| Formula | Symmetry | System | Method | Remark | Result | measured |
|---|---|---|---|---|---|---|
| InGaZnO4 (indium gallium zinc oxide) | Imma, No. 74 | - | PBEsol | - | formation energy -1.71 eV atom⁻¹ | - |
| ordered PtGe0.5Si0.5 | P2_1/m, No. 11 | - | PET-OMat-S (machine-learned potential) | without LO-TO splitting | ω_max(Γ) 375 1/cm | - |
| TiIrO4 | I-4m2 | - | SevenNet-l3i5 (machine-learned potential) | - | frequency of the lowest Γ-point optical mode (negative values denote imaginary frequencies) 61.98 1/cm | - |
| Fe3Sn intermetallic | - | (0001)-oriented slab, thickness ≈ 8 Å | PBE | - | computed energy band gap 0.00 eV | - |
| CuSbS2 | Pmn2_1, No. 31 | - | PBE | doubtful: it includes the strain energy of another functional's geometry | formation energy -0.16 eV atom⁻¹ | CuSbS2 (Pnma): formation enthalpy -126.9 kJ/mol (powder, 298 K, EMF with a Cu+ solid electrolyte) |
| (110)-oriented cubic AlSb surface | - | 4.4 Å thick | PBE | doubtful: it includes the strain energy of another functional's geometry | E_surf 0.45 J/m2 | - |
| NbW2CN2 | P-6m2, No. 187 | neutral antisite W on the Nb sublattice, supercell size: 24 atoms | PBEsol | - | density of states within about 0.4 eV of the Fermi energy 0.320 states/eV per atom | - |
| Li3In intermetallic | I4/mmm, No. 139 | - | PET-OMAD-S (machine-learned potential) | - | cell volume per atom 17.6 Å³/atom | - |
| MoCr2Si6 | C222 | (001) surface, 19.3 Å film | PBEsol | doubtful | electron work function 4.32 eV | - |
| AlGaSe2 | - | sheet | PBE | - | in-plane ⟨Y_2D⟩ 65.69 N/m | - |
| Cd2Bi2S4IBr | Cm | - | r2SCAN | - | D_calc 6.135 g/cc; avg. NN distance r_NN 2.665 Å; lattice parameter a 13.26 Å; lattice constant b 4.071 Å; lattice constant c 9.817 Å; β (conventional cell) 92.44 degrees | - |
| Ba3HfO5 (barium hafnium oxide) | I4/mcm, No. 140 | - | LDA | doubtful: it includes the strain energy of another functional's geometry | formation energy -3.12 eV atom⁻¹ | - |